First-principles data

compound	space group	case	functional	V/N [Å³ per atom]	measured
orthorhombic Cr$_3$Fe$_5$	Cmmm, orthorhombic	(001) biaxial strain, ε = +1%	MEAM (force field)	12	-
rhombohedral La$_2$SnCl$_2$	R-3m, rhombohedral	-	HSE06+D3	33	-
rhombohedral Pb$_4$ZnSe$_5$	R-3m, rhombohedral	-	PBEsol	26	-
Cd3Zn5Se4Te4	R3m	-1.5% uniaxial strain along [0001]	PET-OMAD-S (machine-learned potential)	27	-
monoclinic Sr$_2$Pd$_2$TeSeO$_{12}$	C2, monoclinic	-	HSE06	13	-
CrAlF6	Fm-3m	-	r2SCAN	13	-
rhombohedral InAlO$_3$	R3c, rhombohedral	-	r2SCAN	10	-
monoclinic AlSCl	P2$_1$/m, monoclinic	-	PBEsol+D3	22	-
tetragonal CsNa$_2$VO$_4$	I-42m, tetragonal	-	r2SCAN	17	-
rock-salt cadmium telluride	-	(110) biaxial strain, ε = -0.75%	AM05	27	unstrained CdTe (F-43m): volume = 34.01 Å³/atom (diffraction)
rhombohedral ordered Cd$_{0.75}$Hg$_{0.25}$S	R3m, rhombohedral	-	PET-OMAD-S (machine-learned potential)	25	-
tetragonal Ta$_4$Mo$_3$	I4/mmm, tetragonal	+2% [100] uniaxial strain	PET-MAD-S 1.6 (machine-learned potential)	17	-
tetragonal Pb$_2$ZrSnO$_6$	P4/mmm, tetragonal	-	LDA	13	-
rhombohedral ordered Mg$_{0.5}$Zn$_{0.5}$O	R-3m, rhombohedral	-	SevenNet-0 (machine-learned potential)	10	-
tetragonal WCo$_2$Ni	P4/mmm, tetragonal	+2.4% [001] uniaxial strain	BEEF-vdW	12	-
tetragonal FeCo$_2$Ir$_2$ZnGa$_2$	P4mm, tetragonal	-	r2SCAN	13	-
monoclinic BiO$_2$ (bismuth dioxide)	C2/c, monoclinic	(001) biaxial strain, ε = +1%	PET-MAD-S 1.6 (machine-learned potential)	14	unstrained BiO2 (C2/c): volume = 13.98 Å³/atom (diffraction)
monoclinic Li$_2$ZnSiSe$_2$Te$_2$	C2, monoclinic	-	PET-OMAD-S+D3(BJ) (machine-learned potential)	24	-
orthorhombic YGe$_3$	Cmcm, orthorhombic	at 4 GPa	HSE06	20	-
orthorhombic Sc$_3$SbIn$_2$F$_{14}$	Imm2, orthorhombic	at 10 GPa	PBEsol	13	-
rhombohedral BaLa$_2$Ir	R-3m, rhombohedral	-	r2SCAN	41	-
HfV2WO10	P4	at 5 GPa	PET-MAD-S 1.6 (machine-learned potential)	12	-
triclinic BaSrY$_2$O$_5$	P-1, triclinic	(001) biaxial strain, ε = +0.75%	PET-OMat-S (machine-learned potential)	17	-
CS14	R-3m	at 6 GPa	r2SCAN+D3(BJ)-ATM	20	CS14 (R-3m) at ambient pressure: volume = 25.30 Å³/atom (diffraction)